monoclinic ordered Hf2.5Zr0.5O in C2 was studied in GGA-PBEsol, where its V/N equals 17 Å3/atom.
Within r²SCAN+D4, triclinic C30H36Br2N2O4 in P-1 (0.5 GPa) (remark: doubtful: the cell isn't fully relaxed) is found to have a V/N of 9 Å3/atom. Experimentally, C30H36Br2N2O4 (P-1) at ambient pressure has a volume of 9.52 Å³/atom (153 K, diffraction).
rhombohedral BaPb3 in R-3m (+0.75% [0001] uniaxial strain) was studied in PET-MAD-S 1.6 (machine-learned potential), where its V/N equals 34 Å3/atom.
Within HSE, tetragonal SrPtCuGa2 in P4/nmm is found to have a V/N of 20 Å3/atom.